DFT results

BaSrY4O8 (F-43m, No. 216)
functional: WC
average volume per atom: 17.0 Å³ per atom

Cd2Zn2STe2Se (Pm, No. 6)
functional: PBEsol
E_form: -0.48 eV atom⁻¹

NbPt4 (I4/m)
functional: MS0
remark: doubtful: it includes the strain energy of another functional's geometry
E_form: -0.57 eV atom⁻¹

Al2Se2Te (I41md, No. 109)
functional: PET-OMat-S (machine-learned potential)
Hill shear modulus: 15.43 GPa
VRH Young's modulus: 37.41 GPa
elastic modulus C11: 49.28 GPa
elastic modulus C12: 9.42 GPa
elastic modulus C13: 11.67 GPa
elastic modulus C33: 33.25 GPa

ZnGa2SiAs4 (I-42m, No. 121), under biaxial strain of +2% in the (100) plane
functional: r2SCAN
wavenumber of the lowest-lying optical phonon at the Brillouin zone centre (negative if imaginary): 82.87 cm-1

Y2ScSi6 (P6/mmm, No. 191)
functional: PET-OMAD-S (machine-learned potential)
wavenumber of the lowest-lying optical phonon at the Brillouin zone centre (negative if imaginary): -61.08 cm-1

WTeCl4 (P-1, No. 2)
functional: DD-r2SCANH
computed bandgap: 1.69 eV

211 MAX phase Ta2AlC
functional: r2SCAN
DOS near EF (about ±0.2 eV): 0.310 states/eV per atom

chalcopyrite AIS, [100], [001] shear strain component = +4.5%
functional: r2SCAN
remark: without LO-TO splitting
highest-frequency Γ mode without LO–TO splitting: 324 cm-1

Y4MnFeZn2C2 (I4/mmm, No. 139)
functional: LDA
remark: doubtful: it includes the strain energy of another functional's geometry
E_form: -0.36 eV atom⁻¹

GaAlB2Sb4 (Cm)
functional: r2SCAN
wavenumber of the lowest-lying optical phonon at the Brillouin zone centre (negative if imaginary): 53.84 cm-1

FeAuF6 (R-3, No. 148)
functional: r2SCANh
average volume per atom: 13.5 Å³ per atom

Pd3In (Pm-3m, No. 221)
functional: rev-vdW-DF2
computed bandgap: 0.00 eV

Mg2Mn2SiGe (Imma)
functional: PBEsol
remark: not the ground state
average volume per atom: 15.4 Å³ per atom

Mg2BeZnSe4 (I-42m, No. 121)
functional: r2SCAN
electron band mass: 0.21 m_e

dimolybdenum nitride (Mo2N) (R-3m, No. 166), at 8 GPa
functional: r2SCAN
remark: without LO-TO splitting
highest-frequency Γ mode without LO–TO splitting: 651 cm-1

CsKNa2Te2 (P4mm, No. 99), under biaxial strain of +2.4% in the (110) plane
functional: HSE06
computed bandgap: 2.54 eV

PtIr2Cu3 (P-6m2), +0.75% biaxial strain in the (0001) plane
functional: r2SCAN+SOC
average volume per atom: 13.5 Å³ per atom

AlN (F-43m), -1.5% uniaxial strain along [111]
functional: HSE06+BSE
refractive index n at 589 nm with electron-hole interaction: 2.259
measured: unstrained AlN (P63mc): refractive index 2.15 (infrared)

LaScNi2Sn2 (P-3m1, No. 164), at 3 GPa
functional: HISS
average volume per atom: 20.1 Å³ per atom

ZrZnGa2 (P4/mmm, No. 123)
functional: PBEsol
DOS near EF (about ±0.2 eV): 0.252 states/eV per atom
average Fermi velocity: 8.685 10⁵ m/s
Hill shear modulus: 72.10 GPa
VRH Young's modulus: 178.6 GPa
elastic modulus C11: 201.6 GPa
elastic modulus C12: 67.01 GPa

cubic perovskite KTO, [001], [110] shear strain component = +1.2%
functional: PBEsol
computed minimum vertical band gap: 2.704 eV
measured: unstrained KTaO3 (Pm-3m): smallest direct gap 4.35 eV (single crystal, spectroscopic ellipsometry)

Sc2BiSe (R-3m, No. 166), at the lattice parameters of In2BiSe
functional: HSE06
wavenumber of the lowest-lying optical phonon at the Brillouin zone centre (negative if imaginary): 84.01 cm-1

YNaSTe (Cmmm)
functional: r2SCAN+D3(BJ)
hole effective mass (harmonic mean over directions): 0.334 m_e
frequency of the highest optical mode at Γ in the computed cell: 299.0 cm-1